hybrid DFT (HSE06) predicts that delafossite AgAlO2 (R-3m) has a computed minimum direct energy gap of 4.16 eV.
hybrid DFT (HSE06) gives KSi2O3N (P6322) a computed minimum direct energy gap of 5.68 eV.
hybrid DFT (HSE06) gives SrCa5O6 (C2/m) a computed minimum direct energy gap of 5.48 eV.
hybrid DFT (HSE06) predicts that Cu2CdSnSeS3 (Cm) has a computed minimum direct energy gap of 1.08 eV, a computed Eg (with SOC) of 1.06 eV, a mass density of 4.96 g/cm3 and a decomposition energy ΔEd (compound minus competing phases) of 3 meV atom⁻¹.
hybrid DFT (HSE06) gives chalcopyrite MgGeP2 a computed minimum direct energy gap of 2.11 eV. Measurements on MgGeP2 (sphalerite, F-43m) find a band gap of 2.0 eV.
hybrid DFT (HSE06) predicts that foordite SnNb2O6 has a computed minimum direct energy gap of 2.63 eV and a computed Eg (with SOC) of 2.50 eV. Experimentally, it has an optical gap of 2.33 eV (roughly, with about 2.45 eV in most powders from a flux, at an unstated temperature, by diffuse reflectance).
hybrid DFT (HSE06) gives Ag2ZnSiTe3S (Cm) a computed minimum direct energy gap of 1.08 eV, a mass density of 5.43 g/cm3 and a decomposition energy ΔEd (compound minus competing phases) of 77 meV atom⁻¹.
DFT (r2SCAN) gives SrTiTeO6 (P312) a computed minimum direct energy gap of 3.26 eV.
hybrid DFT (HSE06) gives SmVO4 (I41/amd) (remark: 4f levels left out) a computed minimum direct energy gap of 4.51 eV and a computed Eg (with SOC) of 4.51 eV.
r2SCANh predicts that SrCa3La2As2O12 (P1) has a computed minimum direct energy gap of 5.71 eV, a mass density of 5.43 g/cm3 and a decomposition energy ΔEd (compound minus competing phases) of 55 meV atom⁻¹.
hybrid DFT (HSE06) gives Hg3ZrSe2Br6 (P2_1/c) a computed minimum direct energy gap of 3.24 eV.
DFT (r2SCAN) gives KSb (P2_1/c) a computed minimum direct energy gap of 0.95 eV. In the lab, it shows a band gap of 0.9 eV.
hybrid DFT (HSE06) gives CuCdGaS3 (Cm) a computed minimum direct energy gap of 1.46 eV.
hybrid DFT (HSE06) gives CaGeO3 wollastonite (P-1) a computed minimum direct energy gap of 5.56 eV, a mass density of 3.66 g/cm3 and a decomposition energy ΔEd (compound minus competing phases) of -14 meV atom⁻¹. In experiments on CaGeO3 (P-1), the density is 3.75 g/cm³ (wollastonite type).
hybrid DFT (HSE06) gives Ca2MoO4 (Pbam) a computed minimum direct energy gap of 1.92 eV, a mass density of 4.51 g/cm3 and a decomposition energy ΔEd (compound minus competing phases) of 35 meV atom⁻¹.
HSEsol gives BiScO4 (P2/c) a computed minimum direct energy gap of 2.92 eV, a mass density of 7.21 g/cm3 and a decomposition energy ΔEd (compound minus competing phases) of 32 meV atom⁻¹.